DFT results

1. MgPSb3Si2Zn (#1), +1.6% [001] uniaxial strain: PBEsol lowest zone-centre optic mode frequency (negative when imaginary) 53.06 cm⁻¹
2. AlCu2Ti (#216), in the unit cell of TiCu2Ga: PBEsol (remark: without LO-TO splitting) top zone-centre optical mode 357 cm⁻¹
3. InLaSnZn (#47): r2SCAN+SOC DOS near E_F (about ±0.2 eV) 0.447 states/eV per atom
4. WZnAl2 (I-4m2): optPBE-vdW atomic volume 15.0 A^3/atom
5. BiCl6Li2Na (#146): PET-OMat-S (machine-learned potential) atomic volume 24.5 A^3/atom
6. Nb4Rh4SbSn3 (#215), -0.5% (111) biaxial strain: r2SCAN DOS near E_F (about ±0.4 eV) 0.872 states/eV per atom, elastic strain energy 0.784 meV/atom, mean in-plane stress (negative in compression) -1.317 GPa
7. BaNiSn3 (#107), +2% (001) biaxial strain: r2SCAN unit cell dimension a 4.927 Å, c-axis lattice parameter 10.82 Å, calculated density 6.983 g cm⁻³, mean nearest-neighbour distance 2.791 Å, shortest Ni nearest-neighbour distance 2.551 Å, d_max from Ni to its first coordination shell 2.638 Å; vs measured: unstrained BaNiSn3 (I4mm): a = 4.82 Å (single crystal, single-crystal X-ray diffraction)
8. AgBr4Cs3 (#221): WC (remark: doubtful: it includes the strain energy of another functional's geometry) ΔH_mix relative to AgBr (Fm-3m) and CsBr (Fm-3m) 185.5 meV/atom
9. Al3Fe6Si2V (#65), uniaxial [001] strain of +1.6%, laterally clamped: AM05 DOS near E_F (about ±0.4 eV) 0.778 states/eV per atom
10. AuSbSr2 (#225): PBEsol (remark: without LO-TO splitting) top zone-centre optical mode 121 cm⁻¹
11. CoH6Lu (#166), +2.25% (0001) biaxial strain: DD-RSH-CAM theoretical band gap E_g 3.16 eV
12. NaAuO2 (sodium aurate) (#63): WC atomic volume 15.1 A^3/atom
13. Ti6Cd2Cu (Fmmm), +2.25% uniaxial strain along [010]: PBEsol atomic volume 16.7 A^3/atom
14. Mg4S2SeTe (#121): r2SCAN conduction-band effective mass 0.29 m_e
15. MoNZr (#129), external pressure of 4 GPa: HSE06 atomic volume 13.1 A^3/atom
16. ScAlN2 (P3m1), -0.8% biaxial strain in the (0001) plane: r2SCAN lowest zone-centre optic mode frequency (negative when imaginary) 105.5 cm⁻¹, direction-averaged lattice contribution to the thermal conductivity at 300 K 65.05 W/(m·K), phonon thermal conductivity κ_ph in the plane normal to c at 300 K 79.23 W/(m·K), c-axis lattice thermal conductivity at 300 K 36.70 W/(m·K), orientation-averaged phonon thermal conductivity at 300 K for isotopically pure material 65.09 W/(m·K)
17. Ag3LiS2Se2Ti (#35): r2SCAN mean clamped-ion dielectric constant 5.669, mean long-wavelength refractive index 2.381
18. GeKNO (#59): r2SCAN lowest zone-centre optic mode frequency (negative when imaginary) -390.5 cm⁻¹
19. Cr3Sb8W (#89): r2SCAN DOS near E_F (about ±0.4 eV) 0.510 states/eV per atom, spin polarization P close to the Fermi level 24.18 %, maximum local spin moment 3.885 μ_B
20. Lu2S2Se (#71): optB88-vdW (remark: doubtful) directionally averaged hole effective mass (harmonic mean) 0.372 m_e
21. BaNiZnAs2 (I-4m2): PBEsol lowest zone-centre optic mode frequency (negative when imaginary) 38.94 cm⁻¹, phonon contribution to the basal-plane electrical resistivity at 300 K 47.92 uOhm cm, c-axis ρ_e-ph at 300 K 99.88 uOhm cm, e-ph coupling constant 0.844, electronic mean free path ℓ at 300 K 2.804 nm
22. Ge2WZr (#187): r2SCAN product of resistivity and electron mean free path along the c direction 21.36 10⁻¹⁶ Ω m²
23. F6KRhSr (#149), +0.5% (11-20) biaxial strain: PBEsol lowest zone-centre optic mode frequency (negative when imaginary) -43.50 cm⁻¹, mean clamped-ion dielectric constant 2.413, mean long-wavelength refractive index 1.554
24. Ru2VZr (#123): HSE06 atomic volume 15.5 A^3/atom